DFT results

PBEsol run on Zr2ZnN (space group Cmcm), (130) surface finished: surface energy σ = 1.93 J m⁻²
r2SCAN+U run on Sr7Cu8ZnO16 (space group Fmm2) finished: theoretical band-gap energy = 0.67 eV
r2SCAN+rVV10 run on V3Si2O8 (space group P21/c) finished: theoretical band-gap energy = 0.00 eV
r2SCAN+rVV10 run on Cd4MnTe5 (space group I-4), face: (1 3 1) finished: mean surface energy of the equilibrium morphology = 0.40 J m⁻², Wulff area ratio A_{hkl}/A_total for the dominant form = 64 %, particle flatness (Wulff model) = 1, elongation ratio of the Wulff shape = 1.03, sphericity of the Wulff shape = 0.914, E_f of a 5 nm nanoparticle = -0.407 eV/atom
RPBE run on (100) Zr₅CrSb₂ surface (space group I4/mcm) finished: RPBE-calculated nitrogen adsorption energy ΔE_N* = -1.89 eV
HSE06 run on CsGdZnTe3 (space group Cmcm) finished: theoretical smallest valence-to-conduction band separation at the same k-point = 2.08 eV [experimental value: band gap = 2.12 eV (orthorhombic, approximate)]
HSEsol run on HgSc₁₆Ge₇Se₃₂ (space group P4̄3m) finished: theoretical band-gap energy = 0.89 eV
r2SCAN+rVV10 run on CsK₂Ho(PO₄)₂ (space group P3̄m1) finished: cell volume per atom = 15.4 Å³/atom [experimental value: volume = 16.04 Å³/atom (293 K, diffraction)]
r2SCAN run on (103) CaCo₂Ge₂ surface (space group I4/mmm) finished: surface energy σ = 1.16 J m⁻²
r2SCANh run on MgCdSn₂(SO₄)₆ (space group R3) finished: theoretical smallest valence-to-conduction band separation at the same k-point = 4.77 eV, theoretical energy gap including spin-orbit interaction = 4.73 eV, crystal density = 3.40 g/cc, E_compound − E_competing phases = -8 meV/atom
r2SCAN+rVV10, at 300 K with vibrations run on BaLa2O4 (space group Fd-3m) finished: equilibrium volume at 300 K (r2SCAN + phonons) = 20.58 Å³/atom
the study of a defect (r2SCAN+rVV10, against HSE06's band edges) run on Sb₈Se₃S₉ (space group P1̄), interstitial nitrogen atom finished: mid-gap defect formation energy in the most favourable chemical-potential limit = 2.53 eV, interstitial formation energy at mid-gap (elemental reference) = 1.50 eV
r2SCAN run on HfTi₂C₂ (space group C2/c) finished: modulus of rigidity = 123 GPa, elastic modulus (E) = 301 GPa
r2SCAN run on Cu₃₂C (space group Pm3̄m), nonmagnetic calculation finished: crystal density = 9.05 g/cc, E_coh = 3.92 eV/atom, electronic DOS g(E_F) = 0.329 per eV per atom
r2SCAN run on tau-Ni₂₀AlB₁₄ finished: crystal density = 7.59 g/cc, E_compound − E_competing phases = 32 meV/atom, E_coh = 5.52 eV/atom, electronic DOS g(E_F) = 0.62 per eV per atom
r2SCAN run on LiCoN (space group Pmma) finished: modulus of rigidity = 62 GPa, elastic modulus (E) = 151 GPa